Calculated properties

Crystal	Space group	System	Method	Remark	Result	observed
trigonal SnSi4C5	P3m1	+3% uniaxial strain along [11-20]	PET-OMAD-S+D3(BJ) (machine-learned potential)	-	energy relative to the unstrained cell 10.90 meV/atom; uniaxial stress, positive in tension 10.17 GPa	-
PdNiGeSi	Pm	+3% biaxial strain in the (001) plane	DFT (r2SCAN)	-	calculated band gap 0.0 eV	-
tetragonal magnesium metagermanate (MgGeO3)	P4mm	-	DFT (LDA)	-	lowest optical phonon at the zone centre (negative if imaginary) -84.33 cm⁻¹	-
tetragonal SrCd2Ag	P4/mmm	on the lattice of SrIn2Ag	PBE+D4	doubtful	density of states within about 0.2 eV of the Fermi level 0.478 states/eV per atom	-
TaWSi2	R-3m	-	DFT (PBE)	-	volume 16 Å³/atom	-
monoclinic KYAg8	C2/m	-1.5% biaxial strain in the (001) plane	DFT (PBE)	-	volume 23 Å³/atom	-
nickel (Ni)	-	-	DFT (PBE)	doubtful	Poisson's ratio (Hill average) 0.290; longitudinal speed of sound in a polycrystal 6.089 km/s	Poisson's ratio 0.31 (polycrystal, 295 K), longitudinal speed of sound 5.6 km/s (isotropic)
cubic Mg4PbSiO8	F-43m	-	MACE-MPA-0 (machine-learned potential)	-	volume 11 Å³/atom	-
rhombohedral Pb2SSe	R3m	-	DFT (LDA)	-	mean electron mass 0.49 m_e	-
rhombohedral InGaPAs	R3m	+0.5% biaxial strain in the (0001) plane	DFT (PBEsol)	-	energy relative to the unstrained cell 0.442 meV/atom; mean in-plane stress, positive in tension 0.664 GPa	-
orthorhombic ZrTiH2	Pmmm	+2% biaxial strain in the (010) plane, other dimensions held	LAK	-	calculated band gap 0.0 eV	-
Cd2HgS2Se	P3m1	-	PBE+D3(BJ)	without LO-TO splitting	top optical phonon 287 cm-1	-